compound; space group; case; functional; volume [Å³/atom]; expt.
O₆ReW; P4/mmm, No. 123; (001) plane strained biaxially by -1.2%; DFT-PBEsol; 13.3; -
copper gallium selenide; Pmn2₁, No. 31; -; DFT-PBE; 23.7; CuGaSe2 (I-42d): volume = 21.76 Å³/atom (293 K, diffraction)